Computed values

formula & symmetry & case & experiment & method & remark & result \\
\hline
Br1 I4 K1 Sn2 & I4/mcm & - & - & DFT (r2SCAN) & - & magnetic moment per atom 0.00 μB/atom \\
Sc2Cr2C3 & C2/m & neutral C vacancy, C-rich & - & DFT (r2SCAN) & - & defect formation enthalpy ΔH_f 1.42 eV \\
C3 Hf1 Sn2 Ta3 & P3m1 & - & - & r²SCAN+rVV10 & - & atomic volume 14.7 Å³/atom \\
Co3 Ga3 Ge1 & R-3m & - & - & DFT (r2SCAN) & - & mean E_vac for a set of vacancies 0.09 eV \\
LaYTiO5 & P21/m & - & - & DFT (r2SCAN) & - & magnetic moment per atom 0.00 μB/atom \\
SmNi2Si2 & I4/mmm & - & - & DFT (r2SCAN) & - & E_f -0.86 eV/atom \\
Ru3GaGe2 & Cmmm & (131) surface & - & PET-MAD, on structures that it relaxed and DFT didn't & on (131), C next to Ga and Ru, O to Ge and Ru & co-adsorption energy of neighbouring CO fragments from a machine-learning interatomic potential at its own optimised geometries 0.36 eV \\
Al1 Cu1 & Pnma & (001) surface plane & - & DFT (r2SCAN) & - & E_vac − E_F 4.70 eV \\
Ge1 O6 Sn2 & P-421m & - & - & DFT (r2SCAN) & - & ρ 6.72 g/cm³; formation energy ΔE_cp relative to the most competing phases 37 meV atom⁻¹; cohesive energy E_c 4.86 eV/atom \\
RbKCuVTe4 & P2/c & - & - & r²SCAN+rVV10 & - & ρ 4.63 g/cm³; formation energy ΔE_cp relative to the most competing phases 22 meV atom⁻¹; cohesive energy E_c 3.29 eV/atom \\
Cs1 Cu1 Hf1 Se3 & Cmcm & (011) surface plane, slab: large & - & the study of adsorption in HSE06+D4 (starting from r²SCAN+rVV10's structures) & - & CO adsorption energy (HSE06+D4) -0.85 eV \\
C5 Hf2 Nb1 W1 Zr1 & P63mc & - & - & DFT (r2SCAN) & - & ρ 11.07 g/cm³; formation energy ΔE_cp relative to the most competing phases 22 meV atom⁻¹; cohesive energy E_c 7.88 eV/atom \\
TaW4C5 & Amm2 & - & - & DFT (r2SCAN) & - & G 258 GPa; Young's modulus E 631 GPa \\
Ir1 Mo1 Os1 Pt1 & P2/m & - & - & DFT-LDA & - & theoretical energy gap 0.00 eV \\
KNaBa7Al12O24Te & R3m & - & - & DFT (r2SCAN) & - & atomic volume 19.1 Å³/atom \\
2H-BaMnO3 & P63/mmc & - & ordered moment = 1.31 μB (for Mn, 1.7 K, neutron powder diffraction) & r²SCAN+rVV10 & - & maximum magnetic moment on an individual atom 2.38 μ_B; magnetization 0.00 T; energy of the lowest non-ferromagnetic order relative to the ferromagnetic state -168 meV per magnetic atom \\
Ca1 Hf1 Li2 Mg2 N4 & P-3m1 & - & - & r²SCAN+rVV10 & - & bulk modulus 130 GPa \\
In4 Pt2 Zr5 & Pbam & - & - & DFT (r2SCAN) & - & G 47 GPa; Young's modulus E 125 GPa \\
Au1 Cd1 Mg1 & F-43m & - & - & DFT (PBEsol) & - & bulk modulus 69 GPa \\
S6 Ta1 Ti2 Tl1 & P-31m & - & - & DFT (r2SCAN) & - & G 22 GPa; Young's modulus E 54 GPa \\
Bi1 F7 Sb1 & P1 & - & - & derived from HSE06, and from the study of self-trapping (r²SCAN+rVV10, with the carrier's self-interaction removed), with any spin-orbit correction & - & theoretical band gap (including any spin-orbit correction) minus the self-trapped electron level depth 1.21 eV \\
Nb2 Sc1 Tc2 & I4/mmm & - & - & DFT (r2SCAN) & - & mean E_vac for a set of vacancies 2.43 eV \\
Ba4 Cu5 Fe1 O14 Y2 & Cmmm & - & - & DFT (r2SCAN) & - & maximum magnetic moment on an individual atom 2.51 μ_B; magnetization 0.00 T; abs(P(E_F)) 0.00 %; energy of the lowest non-ferromagnetic order relative to the ferromagnetic state -128 meV per magnetic atom \\
Hf1 N2 Zn1 & P3m1 & - & - & an optimally tuned hybrid with spin-orbit coupling & - & theoretical energy gap 3.33 eV \\